DFT results

Task: estimate the DFT (PBE) result for Mg2AlTaO6 (No. 123) (remark: without LO-TO splitting).
Answer: highest-frequency Γ mode without LO–TO splitting 820 cm^-1

Q: What does DFT (PBEsol) give for SbSn2 (No. 3)?
A: The formation energy from the elements is 0.01 eV per atom.

Task: estimate the DFT (PBE) result for GeSiO4 (No. 5) (ε_biax = -3.6% in the (001) plane, all other strains zero).
Answer: energy difference ΔE with respect to the unstrained lattice 9.749 meV/atom and average in-plane stress (tensile positive) -2.854 GPa

Q: What does DFT (LDA) give for magnesium zirconium trioxide (No. 38)?
A: The formation energy from the elements is -3.09 eV per atom.

Q: What does SevenNet-0 (machine-learned potential) give for CoNi2Si6 (No. 164) (+2.4% uniaxial deformation along [0001])?
A: The atomic volume is 13.2 Å³/atom.

Q: What does HSE06@PBE give for anhydrous lithium hydroxide (No. 129) ((001) in-plane biaxial strain of +2%)?
A: The calculated min. direct gap is 6.062 eV.

Q: What does DFT (r2SCAN) give for Ag5CuSn2 (No. 6) (ε = +1% along [100], all other strain components zero)?
A: The electronic DOS in a window of about ±0.2 eV centered on the Fermi energy is 0.256 states/eV per atom.

Task: estimate the DFT (LDA) result for WHfV2O8 (No. 65) (keeping the WTiV2O8 lattice).
Answer: net magnetic moment μ 0.21 μB per atom

Experimentally, RbOH (P21/m) has a density of 3.203 g/cm³ (284 K).
Q: What does DFT (PBE) give for rubidium hydroxide (No. 11)?
A: The a-axis length is 4.223 Å, the unit-cell edge length b is 4.239 Å, the lattice parameter c is 6.357 Å, the crystal density is 3.088 g/cm³, the mean NN distance is 1.581 Å and the β angle of the conventional unit cell is 104.5 deg.

Task: estimate the DFT (LDA) result for InCrBr3 (No. 14) ((001) in-plane biaxial strain of -1%).
Answer: net magnetic moment μ 0.80 μB per atom

Task: estimate the DFT (PBE) result for ZrPtGe2 (No. 26).
Answer: electronic DOS in a window of about ±0.2 eV centered on the Fermi energy 0.494 states/eV per atom

Task: estimate the PET-MAD-S 1.6 (machine-learned potential) result for LaIr3 (No. 166) ((0001) in-plane biaxial strain of -0.8%).
Answer: energy difference ΔE with respect to the unstrained lattice 1.926 meV/atom and average in-plane stress (tensile positive) -2.090 GPa

Q: What does PET-OMat-S (machine-learned potential) give for Ga5AlP4As2 (No. 156)?
A: The formation energy from the elements is -0.26 eV per atom.

Task: estimate the PW91 result for BeCd3S2Se2 (P3m1).
Answer: directional harmonic mean hole mass ⟨1/m_h*⟩⁻¹ 0.355 m₀

Task: estimate the PET-MAD-S 1.6 (machine-learned potential) result for RbAgS (No. 129).
Answer: lowest optical-branch frequency at the BZ center (negative for an imaginary mode) 57.40 cm^-1

Q: What does PET-MAD-S 1.6+D3(BJ) (machine-learned potential) give for AlBNAs (No. 187)?
A: The lowest optical-branch frequency at the BZ center (negative for an imaginary mode) is 35.48 cm^-1.

Q: What does AM05 give for InAlPSb (No. 160) (remark: doubtful: the gap is so narrow that the bands may be crossed or inverted)?
A: The calculated min. direct gap is 0.136 eV.

Task: estimate the DFT (r2SCAN) result for KScTi2O6 (No. 38) (remark: doubtful: it includes the strain energy of another functional's geometry).
Answer: formation energy from the elements -3.18 eV per atom

Task: estimate the PW91 result for Hf2Ta3C5 (No. 166) (+1% uniaxial deformation along [1-100]).
Answer: electronic DOS in a window of about ±0.2 eV centered on the Fermi energy 0.255 states/eV per atom

Q: What does DFT (PBE) give for MgZn3O4 (P3m1) (+0.5% biaxial strain in the (0001) plane) (remark: doubtful)?
A: The ε_s is 9.3.

Q: What does BLYP give for SiGe (No. 51)?
A: The lowest optical-branch frequency at the BZ center (negative for an imaginary mode) is 108.3 cm^-1.

Task: estimate the DFT (PBE) result for BiAlSe3 (R-3c) (remark: doubtful).
Answer: electronic DOS in a window of about ±0.2 eV centered on the Fermi energy 0.108 states/eV per atom

Task: estimate the PBE+U result for CsNiInF6 (Imma).
Answer: net magnetic moment μ 0.00 μB per atom

Task: estimate the rev-vdW-DF2 result for lead zirconium oxide (No. 99) ((001) in-plane biaxial strain of -1%).
Answer: directional harmonic mean hole mass ⟨1/m_h*⟩⁻¹ 0.529 m₀

Task: estimate the MACE-MPA-0+D3(BJ) (machine-learned potential) result for Mg2SiGeO6 (No. 146) (ε_biax = +1.5% in the (0001) plane, all other strains zero).
Answer: energy difference ΔE with respect to the unstrained lattice 6.653 meV/atom and average in-plane stress (tensile positive) 7.395 GPa

When CoS2 (Pa-3) at ambient pressure is measured, the band gap is 0 eV (a metal, no gap).
Q: What does hybrid DFT (HSE06) give for pyrite cobalt disulphide (external pressure of 1.5 GPa)?
A: The calculated band gap E_g is 0.00 eV.

Q: What does DFT (PBE) give for RbK2Mn2F7 (No. 139) ((001) in-plane biaxial strain of +1%) (remark: not the ground state)?
A: The maximum site-projected spin moment is 4.140 μB, the energy difference ΔE with respect to the unstrained lattice is 0.814 meV/atom and the average in-plane stress (tensile positive) is 0.770 GPa.

Q: What does DFT (r2SCAN) give for platinum?
A: The electronic DOS in a window of about ±0.2 eV centered on the Fermi energy is 1.774 states/eV per atom and the Fermi-surface average of v_F is 4.274 10⁵ m/s.

Task: estimate the DFT (r2SCAN) result for Ru3RhCo2Al6 (No. 65) (ε_biax = +1.6% in the (001) plane, all other strains zero).
Answer: electronic DOS in a window of about ±0.4 eV centered on the Fermi energy 0.535 states/eV per atom, energy difference ΔE with respect to the unstrained lattice 9.599 meV/atom and average in-plane stress (tensile positive) 7.531 GPa

Q: What does PBE0 give for HfZrTi2O8 (No. 8) ([010], [100] shear strain component = +3.38%)?
A: The calculated min. direct gap is 5.347 eV.

As measured, GaInO3 (C2/m) has a band gap of 3.3 eV (β-Ga2O3 type, approximate).
Q: What does DFT (PBEsol) give for GaInO3 (No. 12)?
A: The calculated band gap E_g is 1.46 eV.

Q: What does PW91 give for Ge2STe (No. 6) (ε_biax = +1.6% in the (100) plane, all other strains zero)?
A: The calculated band gap E_g is 0.43 eV.